[MACE-MPA-0 (machine-learned potential)] Na3Au3Sb2 (R-3m, no. 166): average volume per atom = 25.9 Å³/atom
[PBE+D3(BJ)] BiTe (R-3m): average volume per atom = 32.0 Å³/atom [experimental value: BiTe (P-3m1): volume = 33.94 Å³/atom (diffraction)]
[DFT (r2SCAN)] ordered Hf0.125Ti0.875N (P2/m, no. 10): average volume per atom = 9.8 Å³/atom
[DFT-PBEsol] YGaSn (P-62m, no. 189): average volume per atom = 22.6 Å³/atom